Calculated properties

- TaNb2W5 (space group Fmmm): GGA-PBEsol V/N 16.3 A^3/atom
- CBr$_4$ (space group I-42m, #121), pressurized to 1 GPa: rVV10 V/N 26.7 A^3/atom; vs lab value: CBr4 (C2/c) at ambient pressure: volume 31.88 Å³/atom (diffraction)